Simulation summary

We ran vdW-DF-C09 on I2Br (C2) (+1% uniaxial strain along [010]) and found that its mean atomic volume is 36.5 Å³/atom.

We ran r2SCAN+SOC on TaMo4N5 (Amm2) and found that its mean atomic volume is 10.2 Å³/atom.

When AgTl2AsS2 (I-4m2) (pressure: 1 GPa) is calculated with r2SCAN, the mean atomic volume is 26.9 Å³/atom.

In the lab, Li2O (Fm-3m) shows a volume of 8.23 Å³/atom (diffraction). When Li2O (lithium oxide) (Fm-3m) is calculated with optB88-vdW, the mean atomic volume is 8.2 Å³/atom.

When CdHgZn2Se4 (P3m1) is calculated with HSE06, the mean atomic volume is 26.1 Å³/atom.

When TiPdPtAu (I-4m2) is calculated with SevenNet-0 (machine-learned potential), the mean atomic volume is 15.9 Å³/atom.

We ran r2SCAN on zinc blende magnesium selenide and found that its mean atomic volume is 26.2 Å³/atom.

We ran r2SCAN on GaAlS2Se (Cm) ((100) biaxial strain, ε = -0.5%) and found that its mean atomic volume is 22.9 Å³/atom.

We ran r2SCAN+rVV10 on ZnPd2Cu (Fm-3m) and found that its mean atomic volume is 13.3 Å³/atom.

We ran r2SCAN on CdHg2S2Se (Cmc2_1) and found that its mean atomic volume is 26.9 Å³/atom.

When NaYRuH6 (F-43m) is calculated with r2SCAN+SOC, the mean atomic volume is 9.5 Å³/atom.

When Cu2HgBrCl2I (P1) (+0.8% biaxial strain in the (001) plane) is calculated with r2SCAN, the mean atomic volume is 27.6 Å³/atom.